crystal & symmetry & system & method & remark & result & measured \\
\hline
tetragonal B3N2P & I-4m2, No. 119 & +3% [100] uniaxial strain & DFT (PBEsol) & - & c-axis length 11.77 Å; D_calc 3.259 g cm⁻³; ⟨d_NN⟩ 1.672 Å; minimum distance from P to its nearest neighbors 1.863 Å; distance from P to its farthest first-shell neighbor 1.884 Å; average strain perpendicular to the loading direction -0.412 % & - \\
rhombohedral MgZn4S3Se2 & R3m, No. 160 & +3.6% [1-100] uniaxial strain & DFT (PBEsol) & - & c-axis length 47.60 Å; D_calc 4.188 g cm⁻³; ⟨d_NN⟩ 2.374 Å; minimum distance from Mg to its nearest neighbors 2.421 Å; distance from Mg to its farthest first-shell neighbor 2.454 Å; average strain perpendicular to the loading direction -1.061 % & - \\
tetragonal LiBiTi2O6 & P4mm, No. 99 & - & DFT (r2SCAN) & doubtful: two programs disagree under PBEsol & c-axis length 4.521 Å & - \\
Rb2MgGeTe4 & I-42m & +1.6% biaxial strain in the (100) plane & DFT (r2SCAN) & - & c-axis length 7.354 Å; D_calc 4.401 g cm⁻³; ⟨d_NN⟩ 2.915 Å; minimum distance from Mg to its nearest neighbors 2.856 Å; distance from Mg to its farthest first-shell neighbor 2.856 Å; relative change in the (100) interplanar spacing -0.923 % & - \\
wurtzite InP & P63mc & -1.5% biaxial strain in the (10-10) plane & DFT (r2SCAN) & - & c-axis length 6.741 Å; D_calc 4.794 g cm⁻³; ⟨d_NN⟩ 2.538 Å; minimum distance from In to its nearest neighbors 2.538 Å; distance from In to its farthest first-shell neighbor 2.549 Å; relative change in the (10-10) interplanar spacing 1.110 % & InP (P63mc): a = 4.142, c = 6.801 Å (nanostructure, X-ray diffraction); unstrained InP (F-43m): density = 4.78 g/cm³ (single crystal, 298 K) \\
PbO2 & Pnnm & at 1.5 GPa & DFT (PBEsol) & - & c-axis length 3.408 Å; D_calc 9.440 g cm⁻³; distance from Pb to its farthest first-shell neighbor 2.176 Å; relative volume change -1.120 % & PbO2 (P42/mnm) at ambient pressure: density = 9.37 g/cm³ (298 K) \\
rhombohedral CuF3 & R-3c, No. 167 & ε_biax = +1.2% in the (10-10) plane & DFT (r2SCAN) & - & c-axis length 13.08 Å; D_calc 4.160 g cm⁻³; ⟨d_NN⟩ 1.856 Å; minimum distance from F to its nearest neighbors 1.852 Å; distance from F to its farthest first-shell neighbor 1.897 Å; relative change in the (10-10) interplanar spacing -0.811 % & - \\
tetragonal Ti4WCu3 & P4/mmm, No. 123 & - & DFT (PBEsol) & doubtful & c-axis length 11.95 Å & - \\
rhombohedral Na2PtI6 & R-3, No. 148 & -1.5% [11-20] uniaxial strain & r²SCAN+D3(BJ) & - & c-axis length 19.11 Å; D_calc 5.328 g cm⁻³; ⟨d_NN⟩ 2.797 Å; minimum distance from Na to its nearest neighbors 3.134 Å; distance from Na to its farthest first-shell neighbor 3.193 Å; average strain perpendicular to the loading direction 0.484 % & - \\
scheelite-type LuVO4 & I41/a & -1% biaxial strain in the (110) plane & DFT (r2SCAN) & - & c-axis length 10.88 Å; D_calc 7.168 g cm⁻³; ⟨d_NN⟩ 1.816 Å; minimum distance from V to its nearest neighbors 1.717 Å; distance from V to its farthest first-shell neighbor 1.728 Å; relative change in the (110) interplanar spacing 0.969 % & unstrained LuVO4 (zircon type, I41/amd): density = 6.23 g/cm³ \\
hexagonal N & P63/mmc, No. 194 & +4.5% [11-20] uniaxial strain & HSE06+D3 & doubtful: two programs disagree under rev-vdW-DF2 & c-axis length 7.357 Å & unstrained N2 (β-N, P63/mmc): a = 4.046, c = 6.629 Å (stable above 35.6 K) \\
trigonal GaBP2 & P3m1, No. 156 & ε_biax = +1.6% in the (10-10) plane & DFT (r2SCAN) & - & c-axis length 6.015 Å; D_calc 3.658 g cm⁻³; ⟨d_NN⟩ 2.094 Å; minimum distance from P to its nearest neighbors 2.002 Å; distance from P to its farthest first-shell neighbor 2.378 Å; relative change in the (10-10) interplanar spacing -0.622 % & - \\